DFT results

compound & space group & system & method & remark & result & experiment \\
\hline
sodium bismuth fluoride NaBiF6 & R-3 & - & r2SCAN+rVV10 & - & calculated energy gap 3.85 eV & - \\
Ca5BC4Cl3 & Cmcm & - & r2SCAN+rVV10 & - & calculated energy gap 0.85 eV & - \\
cesium indium iodide CsInI2 & P21/m & V_I[0] defect & r2SCAN+rVV10 & - & total magnetic moment change ΔM upon vacancy formation 1 Bohr magnetons & - \\
barium copper tin selenide BaCu2SnSe4 & Ama2 & - & r²SCAN & - & minimum site-exchange energy of two unlike atoms 1.87 eV & - \\
tantalum niobium germanide Ta4NbGe3 & I4/mcm & (001) surface plane & r²SCAN & - & γ_surf 1.99 J/m² & - \\
lutetium magnesium telluride Lu2MgTe4 & Fd-3m & (100) surface plane & r2SCAN+rVV10 & may be polar & γ_surf 0.66 J/m² & - \\
Lu3Pd2Ga9 & Immm & - & r2SCAN+rVV10 & - & net magnetic moment μ 0.00 μ_B/atom & - \\
Ag3Sn2Ge3P6 & I-43m & Cl_i defect & a hydrogen-like model (on r2SCAN's band mass) & a hydrogen-like estimate & donor level below the CBM 0.01 eV; deepest defect transition level, from the nearer of the VBM and CBM 0.01 eV & - \\
Na-Au-Ga compound Na2Au3Ga5 & Cmc21 & - & r²SCAN & - & density 8.66 g cm⁻³; ΔE vs. competing phases 15 meV/atom; cohesive energy 2.96 eV/atom; N(EF) 0.33 per eV per atom & - \\
Mn-Pt-Al compound MnPt2Al4 & R-3m & - & r²SCAN & - & density 8.53 g cm⁻³; ΔE vs. competing phases -19 meV/atom; cohesive energy 5.02 eV/atom; N(EF) 0.24 per eV per atom & - \\
tantalum gallium boride Ta4GaB & P4/nbm & (001) surface plane & r²SCAN & - & E_vac − EF 4.79 eV & - \\
zirconium tin telluride ZrSnTe & P4/nmm & - & r2SCAN+rVV10 & - & elongation of the equilibrium morphology 1; flatness of the equilibrium crystal shape 1.61; area fraction of the dominant facet family in the Wulff shape 41 %; area-averaged γ of the equilibrium crystal shape (ECS) 0.812 J/m²; ΔEf (5 nm particle) -0.660 eV/atom; Wulff crystal sphericity 0.88 & - \\
Tb-Pd-Ga compound TbPdGa2 & Cmcm & - & r²SCAN & - & enthalpy of formation -0.86 eV/atom & - \\
tantalum vanadium carbide TaVC & P3m1 & - & r²SCAN & - & mean atomic volume 12.4 Å^3/atom & - \\
ordered Hg0.25Zn0.75S & I-42m & - & r2SCAN+rVV10 & - & net magnetic moment μ 0.00 μ_B/atom & - \\
Y6C2N & C2/m & (20-1) surface plane & r²SCAN & - & γ_surf 0.87 J/m² & - \\
Ca-Rh-In compound CaRhIn & Pnma & - & r²SCAN & - & shear elastic modulus 25 GPa; modulus of elasticity in tension 68 GPa & - \\
potassium tin oxide K2SnO3 & Pnma & - & derived from HSE06, and from the study of self-trapping (r2SCAN, with the carrier's self-interaction removed), with any spin-orbit correction & - & calculated energy gap, corrected for any spin-orbit coupling, minus the depth of the self-trapped hole (STH) state measured from the VBM 2.07 eV & - \\
CNSF5 & Pnma & (011) surface plane & r2SCAN+rVV10 & - & γ_surf 0.09 J/m² & - \\
1T-VSe2 & P-3m1 & (0001) surface & r2SCAN+rVV10 & - & E_vac − EF 5.40 eV & VSe2 (P-3m1): work function 5 eV (film, 1 layer, 300 K, synchrotron photoemission) \\
barium titanium niobium oxide Ba2Ti3Nb4O18 & P21/c & - & HSE06 & - & calculated lowest direct bandgap 4.43 eV & - \\
Ti-Sn compound Ti2Sn & P63/mmc & - & PBEsol & - & bulk modulus B 125 GPa & - \\
CuB2O4 & I-42d & neutral O vacancy, O-rich & r2SCAN+U & - & energy of formation 4.18 eV & - \\
Ru2Ge3 & P-4c2 & (112) surface & learned potential, on a structure that it relaxed and DFT didn't & - & O adsorption energy from a machine-learned potential (geometry optimized with that potential, not DFT) 0.35 eV; S adsorption energy from a machine-learned potential (geometry optimized with that potential, not DFT) -1.60 eV; E_ads(O) − E_ads(S) from an MLIP (MLIP-relaxed structure, no DFT relaxation) 1.944 eV & - \\
Hf-Au compound HfAu2 & I4/mmm & - & r²SCAN & - & enthalpy of formation -0.60 eV/atom & - \\
ruthenium iridium oxide Ru3IrO8 & Immm & - & r²SCAN & - & density 8.22 g cm⁻³; ΔE vs. competing phases 0 meV/atom; cohesive energy 5.20 eV/atom; N(EF) 0.39 per eV per atom & - \\
titanium vanadium oxide TiV15O24 & P1 & (011) surface plane & r2SCAN+U & - & H adsorption energy at an anion site -0.07 eV & - \\
molybdenum arsenide MoAs & P-6m2 & (10-11) surface plane & r2SCAN+rVV10 & - & γ_surf 1.89 J/m² & - \\
Nd2O2(O2) & C2/m & (11-1) surface & r²SCAN & - & γ_surf 0.87 J/m² & - \\
beryllium gallium sulfide BeGa2S4 & I-42m & - & a search for surface states (r2SCAN) & - & surface band gap (semilocal DFT) 2.61 eV & - \\
Ca-Gd-Ni-Sn compound CaGd2Ni2Sn7 & Cmmm & - & r²SCAN & - & shear elastic modulus 27 GPa; modulus of elasticity in tension 72 GPa & - \\
Li2ZnF4 & P4122 & - & PBE0 & - & net magnetic moment μ 0.00 μ_B/atom & - \\